Crystal	Space group	Case	Theory	Remark	Result	experimental value
Rh5Fe	P4/mmm	pressurized to 10 GPa	optB88-vdW	not the ground state	magnetic moment per atom 0.4 μB per atom	-
OsTlBr6	R-3m	in the unit cell of OsTlCl6	r²SCAN	-	largest atomic spin magnetic moment 1.650 μB	-
Re2GaC	P-6m2	-	GGA-PBEsol	-	enthalpy of formation 0.1 eV/atom	-
W2MnPtNi2	P4mm	(100)-plane biaxial strain: +1.6%	AM05	-	magnetic moment per atom 0.0 μB per atom	-
TiSiGe	Amm2	(010)-plane biaxial strain: +1.5%	r2SCAN+SOC	-	density of states N(E) averaged over approximately E_F ± 0.2 eV 0.252 states/eV per atom	-
Hf2TiS5Se	P3m1	on the lattice of Hf2SnS5Se	N12-SX	-	calculated direct band gap 0.899 eV; median ħω of optical transitions 4.247 eV	-
BeZn3Se4	P-43m	+3% uniaxial strain along [001]	PET-MAD-S 1.6 (machine-learned potential)	-	cell volume per atom 21 Å^3/atom	-
Sc2In2P3F3	C2	under uniaxial strain of +3% in the [010] direction	BEEF-vdW	-	calculated energy band gap 0.7 eV	-
nitrogen(IV) oxide	P-1	pressurized to 1.5 GPa	r2SCAN+D3(BJ)	-	cell volume per atom 12 Å^3/atom	NO2 (P21/c) at ambient pressure: volume 13.54 Å³/atom (228 K, diffraction)
NaCl-type hafnium(IV) carbide	-	-	MACE-MPA-0 (machine-learned potential)	-	G_VRH 205.0 GPa; VRH-averaged elastic modulus E 496.9 GPa; second-order elastic constant C11 570.0 GPa; second-order elastic constant C12 146.5 GPa; second-order elastic constant C44 200.5 GPa; ν (Hill average) 0.212	shear modulus 193 GPa (300 K), Young's modulus 424.4 GPa (ceramic, 298 K, sample density 11.94 g/cm3), C11 500 GPa, C12 114 GPa (B1 NaCl, 298 K), C44 180 GPa, Poisson's ratio 0.16
Zr5C4O	R-3m	-	r²SCAN	-	cell volume per atom 13 Å^3/atom	-
Cu2GaAlO4	P-3m1	(0001)-plane biaxial strain: +1.6%	GGA-PBEsol	-	cell volume per atom 11 Å^3/atom	-
Ga7AlP4As4	R3m	-	SevenNet-l3i5 (machine-learned potential)	-	second-order elastic constant C44 30.16 GPa; ν (Hill average) 0.276; Vickers hardness H_V from an empirical formula 5.191 GPa; polycrystalline longitudinal elastic wave velocity v_l 5.029 km/s; aggregate shear-wave velocity V_S 2.795 km/s; Debye temperature from elastic constants 330.1 K	-
HfZrTaS6	Cm	-	rVV10	-	cell volume per atom 22 Å^3/atom	-
SrO4	C2/c	+3.6% shear strain between [100] and [010]	GGA-PBEsol	-	density of states N(E) averaged over approximately E_F ± 0.2 eV 1.051 states/eV per atom; total energy per atom referenced to zero strain 0.881 meV per atom; shear stress σ_s 0.688 GPa	-
ZrTe2	P63mc	+1.2% uniaxial strain along [11-20]	HSE06+D3(BJ)	-	density of states N(E) averaged over approximately E_F ± 0.2 eV 0.150 states/eV per atom	-